Benchmark for C8H10Cu2F4N4O2 (P21/c)

Volume. Calculations give 9.04 Å³/atom with r²SCAN+rVV10. Experiment gives 9.54 Å³/atom (293 K, diffraction).